Computed values

Crystal, Symmetry, Case, Theory, Result, measured
Y3ScO6, Ia-3, -, r2SCAN+rVV10, theoretical density 4.82 g cm⁻³; E_coh per atom 7.33 eV/atom, -
Ba2CdTe3, Pnma, -, DFT-HSE06, computed minimum vertical gap between the valence and conduction bands 2.16 eV; computed SOC-corrected band gap 1.90 eV, -
NbVO5, Pnma, -, DFT-HSE06, computed minimum vertical gap between the valence and conduction bands 3.31 eV; computed SOC-corrected band gap 3.27 eV, -
Sc3MgAg4, P4/mmm, -, DFT-r2SCAN, mean atomic volume 19 Å3/atom, -
Mg4GeN4, P-1, -, DFT-r2SCAN, computed bandgap 2.1 eV, -
La2Zn17, R-3m, -, DFT-r2SCAN, formation energy from the elements -0.3 eV/atom, "formation enthalpy -473 kJ/mol (give or take 0.036, at 298 K, by solution calorimetry in tin)"
In5Bi3(111) surface, I4/mcm, -, r2SCAN+rVV10, WF 4.2 eV, -
SrYSi4N7, P6_3mc, -, DFT-r2SCAN, high-frequency dielectric constant ε∞ (r2SCAN) 4.71, -
Ruddlesden-Popper Ba2ZrO4, I4/mmm, -, DFT-r2SCAN, electronic part of the relative permittivity (εel) 4.15; lowest optical phonon frequency 82 cm-1; highest optical phonon frequency for q → 0 including the nonanalytic term 643 cm-1, -
Y6TeO12(21-31) surface, R-3, -, r2SCAN+rVV10, E_surf 1.4 J/m^2, -
MgAlCrS4, Imma, -, r2SCAN+rVV10, modulus of elasticity in shear 38 GPa; Young's modulus 100 GPa, -
LiLa(CN2)2, P2_1/m, -, DFT-HSE06, computed bandgap 4.3 eV, -
K2LiAlAs2, Ibam, -, r2SCAN+rVV10, mean atomic volume 24 Å3/atom, -
RbSn2Sb2, C2/m, -, "r2SCAN+rVV10, from the optical spectrum", free-carrier plasma frequency ωp 2.50 eV, -
La3CI5, P-1, -, DFT-HSE06, bandgap calculated with the HSE06 hybrid functional 0.55 eV, -
MgCr2Nb2S8, Imm2, -, DFT-r2SCAN, absorption length at 30.4 nm (TDDFT) 29.1 nm; absorption length at 58.4 nm (TDDFT) 12.0 nm; TD-DFT reflectivity R at λ = 30.4 nm 0.41 %; TD-DFT reflectivity R at λ = 58.4 nm 17.4 %, -
Hg2BeTe3(010) surface, Cc, -, DFT-r2SCAN, E_surf 0.2 J/m^2, -
MgGe(BO3)2, R-3, -, DFT-r2SCAN, "κL along a at 300 K (BTE, r2SCAN) 22.30 W/m-K; lattice thermal cond. κ_latt ∥ b (T = 300 K, r2SCAN, Boltzmann eq.) 22.30 W/m-K; r2SCAN BTE lattice thermal conductivity along c at 300 K 13.15 W/m-K; phonon mean free path at which the normalized cumulative κL reaches 0.5 (BTE with r2SCAN, T = 300 K) 40.8 nm; lattice contribution to the thermal conductivity at 300 K (directional average, single isotope per element, r2SCAN + BTE) 20.24 W/m-K; four-phonon scattering fraction for heat-carrying modes at 300 K from the Boltzmann transport equation with r2SCAN 2.9 %", -
Ba3Ru2O9, R-3m, -, DFT-r2SCAN, magnetic moment 0.0 μ_B/atom, -
Pd3Bi2S2, I2_13, -, DFT-r2SCAN, magnetic moment 0.0 μ_B/atom, -
Fe8Al3(10-11) surface, R-3m, -, DFT-r2SCAN, E_surf 2.3 J/m^2, -
Sc3InS6, C2/c, "temperature: 900, bands: hse06, doping: 19", r2SCAN's bands fitted to HSE06's (with spin-orbit coupling), HSE06+SOC band gap of the bands used (negative for band overlap) 2.19 eV, -
Bi6RuO12, R-3, -, DFT-r2SCAN, computed bandgap 0.0 eV, -
Cu2HgSiS4, I-42m, -, DFT-HSE06, computed minimum vertical gap between the valence and conduction bands 1.57 eV; computed SOC-corrected band gap 1.55 eV, -